| crystal | space group | case | method | remark | result | measured |
|---|---|---|---|---|---|---|
| TaAl | P4/mmm | +2% uniaxial strain along [001], other dimensions held | PBE | doubtful | density of electronic states g(E) within roughly 0.2 eV on either side of the Fermi level 0.349 states/eV per atom | - |
| FeBC | P63mc | -1% biaxial strain in the (11-20) plane | PBE | - | density of electronic states g(E) within roughly 0.2 eV on either side of the Fermi level 0.471 states/eV per atom; spin polarisation near the Fermi level -24.77 %; largest on-site spin moment 2.437 Bohr magnetons; strain energy Es 2.362 meV per atom; average in-plane stress (tensile positive) -4.123 GPa | - |
| Sc2InGaO6 | Cm, No. 8 | - | PBEsol | - | ρ_calc 4.889 g/cm^3; mean NN distance 1.962 angstrom; a-axis length 13.00 angstrom; b lattice parameter 3.233 angstrom; cell parameter along the c axis 6.149 angstrom; β (conventional cell) 103.2 ° | - |
| Hf3Ni2Si3 | Cmcm | +3.6% biaxial strain in the (100) plane | PET-MAD-S 1.6 (machine-learned potential) | - | strain energy Es 26.46 meV per atom; average in-plane stress (tensile positive) 7.564 GPa | - |
| TaN | P-62m | - | SCAN | - | density of electronic states g(E) within roughly 0.2 eV on either side of the Fermi level 0.089 states/eV per atom | - |
| SiGe7 | Pmm2 | - | MACE-MPA-0 (machine-learned potential) | without LO-TO splitting | highest-frequency Γ mode without LO–TO splitting 346 cm^-1 | - |
| Hg2PBr | R3m, No. 160 | biaxially strained by +3% in the (0001) plane, cell otherwise fixed | PBE+D4 | - | density of electronic states g(E) within roughly 0.2 eV on either side of the Fermi level 0.112 states/eV per atom | - |
| NaLaPd10 | P6/mmm | - | SCAN | doubtful: it includes the strain energy of another functional's geometry | formation energy per atom -0.31 eV per atom | - |
| Al3AsSb2 | P-4m2, No. 115 | +0.75% uniaxial deformation along [001] | HSE06@PBE | - | theoretical electronic band gap 1.37 eV | - |
| CdHgTe2 | R-3m, No. 166 | - | PBE | - | density of electronic states g(E) within roughly 0.2 eV on either side of the Fermi level 0.575 states/eV per atom; avg. Fermi velocity vF 5.861 10⁵ m/s | - |
| simple cubic Sn | - | - | AM05 | - | mean atomic volume 28.0 A^3/atom | Sn (I41/amd): volume 27.06 Å³/atom (298 K, diffraction) |
| Ba6MnCo3O12 | C2 | - | r2SCAN | - | largest on-site spin moment 3.230 Bohr magnetons | - |
| RuPdNi2Si2Ge2 | Pm | - | PBEsol | - | formation energy per atom -0.48 eV per atom | - |
| Mg2Zn3O5 | Imm2 | -0.75% biaxial strain in the (001) plane | LDA | doubtful | hole eff. mass (directional harmonic avg.) 0.783 mₑ | - |
| Co3In2Te2 | R-3m, No. 166 | - | PET-OMat-S (machine-learned potential) | - | formation energy per atom 0.03 eV per atom | - |
| W2Mo2S7Se | Pm, No. 6 | -2% uniaxial deformation along [010] | PET-OMAD-S+D3(BJ) (machine-learned potential) | - | mean atomic volume 16.5 A^3/atom | - |